Formula; Space group; System; experimental value; Theory; Volume [Å³/atom]
Cu2HgGe0.867Sn0.133S4; I-42m; substitutionally disordered alloy; -; r2SCAN; 20.1
GaNiCaBa; R3m; -; -; r²SCAN+rVV10; 30.8
Ru2CuBa3O9; P21/m; -; -; r2SCAN; 13.7
ZrTa2C3; Immm; -; -; r2SCAN; 11.7
ThSe2Br2; C2/m; -; -; r²SCAN+rVV10; 32.3
ordered Hg0.5Cd0.5Te; P3m1; -; -; r²SCAN+rVV10; 34.7
Bi2WO6; Aea2; -; Bi2WO6 (Pca21): volume 13.53 Å³/atom (296 K, diffraction); r2SCAN; 13.9
ZrTlRbS3; P21/m; -; -; r²SCAN+rVV10; 26.5
SnCu2S3; Cc; -; volume 20.11 Å³/atom (diffraction); r2SCAN; 20.0
Ti5CaO11; Pnma; -; -; r2SCAN; 11.9
Fe(OH)Cl; P21/c; -; -; r²SCAN+U+rVV10; 13.8
BaSb2O6; P-31m; -; volume 15.59 Å³/atom (294 K, diffraction); r2SCAN; 15.8
Ru2B3; P63/mmc; -; volume 9.36 Å³/atom (diffraction); r2SCAN; 9.3
Cd0.25Zn0.75GeAs2; I-42d; random alloy; -; r²SCAN+rVV10; 22.9
(Lu0.25Dy0.75)2O3; Ia-3; substitutionally disordered alloy; -; r2SCAN; 14.6
Ni0.5Cu0.5WO4; P2/c; substitutionally disordered alloy; -; r²SCAN+U; 10.8